Calculated properties

orthorhombic FeCo2Ni (space group No. 65) by DFT (LDA) (remark: doubtful: it includes the strain energy of another functional's geometry) → energy of formation 0.06 eV per atom
tetragonal Fe5CoPtNi (space group No. 123), +1.6% uniaxial strain along [010] by DFT-PBEsol → volume 11.7 Å³ per atom
trigonal ScGaAs2 (space group No. 156) by DFT-PBEsol → volume 25.2 Å³ per atom
hexagonal Ni2In by DFT-PBE (remark: doubtful: it includes the strain energy of another functional's geometry) → energy of formation -0.01 eV per atom
tetragonal SnAl2HfO6 (space group No. 123) by MACE-MPA-0 (machine-learned potential) → energy of formation -2.60 eV per atom
Ba3Pb2 (space group P43212) by PBE+D3(BJ) (remark: doubtful: the gap is so narrow that the bands may be inverted) → hole mass (harmonic mean over directions) 0.706 m_e
orthorhombic FePb2TaO6 (space group No. 51) by DFT (LDA) (remark: not the ground state) → largest spin moment on one atom 3.565 μB [lab value: FePb2TaO6 (alloy, R3m): ordered moment = 3.08 μB (for Fe, 10 K, neutron powder diffraction)]
tetragonal RbCuO (space group No. 139), started as I4/mmm by DFT-r2SCAN → energy of formation -1.08 eV per atom
tetragonal MoAlN2 (space group No. 123), on the lattice of MoVN2 by PET-OMAD-S (machine-learned potential) (remark: without LO-TO splitting) → top optical phonon 648 cm⁻¹
rhombohedral MgGeN2 (magnesium germanium nitride) (space group No. 160) by DFT-PBEsol → elastic constant C33 304.6 GPa, elastic constant C44 51.93 GPa, Poisson's ratio (Hill average) 0.285, longitudinal speed of sound in a polycrystal 7.328 km/s, transverse speed of sound in a polycrystal 4.018 km/s, elastic Debye temperature 583.1 K
cubic Rb (elemental rubidium) (space group No. 229) by DFT-PBEsol → bulk modulus 3 GPa [lab value: bulk modulus = 2.5 GPa (bcc)]
Ge5SiN8 (space group F-43m) by SevenNet-0+D3(BJ) (machine-learned potential) → bulk modulus 260 GPa
NbPF (space group P-6m2) by DFT-r2SCAN → density of states within about 0.2 eV of the Fermi level 0.404 states/eV per atom
monoclinic Na4PbO3 (space group No. 9) by DFT-r2SCAN → volume 17.1 Å³ per atom
monoclinic ordered Zr0.5Ti0.5N (space group No. 5) by DFT-PBEsol → theoretical band gap 0.00 eV
IrMoSe4, atomically thin sheet by DFT-PBE → electron affinity 4.31 eV
orthorhombic YHfFe2Co2 (space group No. 44) by MACE-MPA-0 (machine-learned potential) (remark: without LO-TO splitting) → top optical phonon 262 cm⁻¹
trigonal HfZrSnS6 (space group No. 156), at 6 GPa by DFT-PBE → change in volume -7.235 %
In2PAs (space group F-43m) by PBE+D3 (remark: doubtful: it includes the strain energy of another functional's geometry) → energy relative to the R3m order 0.082 meV/atom
Co2PdNi2 (space group R-3m) by DFT-r2SCAN → density of states within about 0.2 eV of the Fermi level 1.067 states/eV per atom, spin polarisation near the Fermi level -74.16 %, largest spin moment on one atom 1.982 μB
O3-type NaCrS2 (space group R-3m) by MACE-MPA-0 (machine-learned potential) → volume 18.2 Å³ per atom [lab value: volume = 17.77 Å³/atom (300 K, diffraction)]
trigonal In2GaAl3N6 (space group No. 157) by DFT-r2SCAN → mean electron mass 0.20 electron masses
tetragonal ordered BaZr0.5Ti0.5O3 (space group No. 123) by DFT-PBEsol → mean electron mass 0.59 electron masses
orthorhombic AlB3N4 (space group No. 44), at 8 GPa by DFT-HSE06 → theoretical smallest direct gap 4.488 eV
Fe3Ni2 (space group C2/m), -0.75% uniaxial strain along [001] by DFT-PBEsol → net moment 1.74 μB per atom [lab value: unstrained Fe0.6Ni0.4 (alloy, Fm-3m): saturation moment per atom = 1.8 μB (experimental value quoted from Swartzendruber et al.)]
rhombohedral ZrMoN2 (space group No. 166) by DFT-PBEsol → density of states within about 0.2 eV of the Fermi level 0.529 states/eV per atom, mean Fermi velocity 4.955 10⁵ m/s
Ba2VRuO6 (space group P4/mmm), +2.4% shear strain between [100] and [001] by DFT (LDA) → density of states within about 0.2 eV of the Fermi level 0.472 states/eV per atom, largest spin moment on one atom 0.674 μB
Ni2OSe (space group R-3m) by DFT-r2SCAN → density of states within about 0.2 eV of the Fermi level 0.657 states/eV per atom, mean Fermi velocity 3.220 10⁵ m/s
cubic AgCu2Sb (space group No. 216), at 6 GPa by SCAN → volume 15.6 Å³ per atom
orthorhombic BeAl2O4 (beryllium aluminium oxide) (space group No. 62), +3.38% shear strain between [001] and [100] by MS2 → hole mass (harmonic mean over directions) 1.117 m_e
Sr3Ti2PbO9 (space group P4/mmm) by MACE-MPA-0 (machine-learned potential) (remark: without LO-TO splitting) → top optical phonon 781 cm⁻¹
orthorhombic LiZrNbAg (space group No. 25), +2% biaxial strain in the (100) plane by WC → density of states within about 0.2 eV of the Fermi level 1.008 states/eV per atom